Measurements on unstrained TiO2 (anatase, I41/amd) find a band gap of 3.2 eV (bulk value). At the HSE06 level, anatase TiO₂ (+1.5% shear strain between [100] and [001]) shows a calculated band gap of 3.6 eV.

At the r²SCAN level, antiferroelectric NaCN [Pmmn, #59] shows a calculated band gap of 5.7 eV.

At the evGW@r2SCAN level, Sb₄Se₄BrCl₃ [P3m1, #156] (-3.6% uniaxial strain along [1-100]) shows a calculated band gap of 1.7 eV.

At the HSE06+D3(BJ) level, GeSiC2 [P-6m2] (at 6 GPa) shows a calculated band gap of 1.8 eV.

At the HSE06 level, In₂Ga₂N₃Sb [Amm2, #38] shows a calculated band gap of 0.0 eV.

According to HSE06, CsKIn₂Pb₂ [P4mm, #99] (+2.25% shear strain between [100] and [001]) has a calculated band gap of 0.0 eV.

In experiments on Bi2OS2 (P4/nmm), the optical gap is 0.99 eV (from a Tauc plot that assumes a direct transition, at an unstated temperature, by diffuse reflectance, on a powder). According to HSEsol, Bi₂OS₂ [P4/nmm, #129] has a calculated band gap of 1.3 eV.

According to HSE06, GeBrI [C2/m] has a calculated band gap of 2.7 eV.